Simulation summary

[HSE06] Cs₂GeSe₃ (C2/m, no. 12), As substituting for Se (AsSe) (site 1 of 3), substituted fraction x = 1/18: cell parameter a = 14.67 Å, b-axis length = 7.529 Å, lattice parameter c = 10.66 Å, mean distance between the dopant and its 2 nearest neighbours = 2.444 Å, ΔV/V (per-atom volumes) = 0.471 %
[PBEsol] ZnMnAsO (P4/nmm, no. 129), neutral interstitial O (Oᵢ), 32-atom supercell (remark: doubtful): total magnetic moment per cell = 1.569 Bohr magnetons
[LDA] CuAsO₄(1 1 0) slab (I4₁md, no. 109), film thickness 9.0 Å: E_vac − E_CBM = 7.73 eV
[r²SCAN] Ca₂CrSbO₆ (P2₁/c, no. 14): total magnetic moment per atom = 0.30 μ_B/atom [measured: saturation moment per atom = 0.236 μB (powder, 5 K, magnetometry)]